Formula & Space group & Case & Functional & Result & experimental value \\
\hline
Li2AuSb & F-43m & - & revPBE & calculated band-gap energy 0.00 eV & - \\
AlGaN2 & P3m1 & P3m1 configuration, 33% heteroatomic pairs & DFT-PBEsol & formation energy from the elements -1.07 eV atom⁻¹ & - \\
Cl3CsCu & C2221 & - & BLYP+D3 & mean atomic volume 29.0 Å³/atom & Cl3CsCu (P6122): volume 26.94 Å³/atom (diffraction) \\
TiSi & Cmmm & - & LDA+SOC & calculated band-gap energy 0.00 eV & TiSi (Pnma): band gap 0 eV (metallic, no gap) \\
InKSn & F-43m & - & PET-OMAD-S (machine-learned potential) & modulus of rigidity (Hill average) 14.08 GPa; E_Hill 35.95 GPa; elastic tensor component C11 52.58 GPa; elastic tensor component C12 13.91 GPa; elastic tensor component C44 11.36 GPa; Poisson's ratio (Voigt–Reuss–Hill average) 0.276 & - \\
CoNi7Si4 & P-3m1 & - & DFT-PBE & average DOS within approximately ±0.4 eV of the Fermi level 0.576 states/eV per atom & - \\
Cd6Mg2S3Se5 & Cm & (001) plane strained biaxially by +1% & DFT-PBE & calculated band-gap energy 0.86 eV & - \\
Li2NbO7SrTa & Cmmm & - & DFT-PBEsol & CBM effective mass 0.41 m₀ & - \\